Ca5Au2 (C2/c)
functional: PBEsol
cell volume per atom: 30.5 Å³ per atom
experiment: volume = 31.50 Å³/atom (diffraction)

In2Al2NAs3 (P-4m2)
functional: GFN1-xTB (tight binding)
cell volume per atom: 20.9 Å³ per atom

AuAg (Imma)
functional: PBEsol
cell volume per atom: 16.8 Å³ per atom

Y5CS5 (C2/m)
functional: r²SCAN+SOC
cell volume per atom: 22.1 Å³ per atom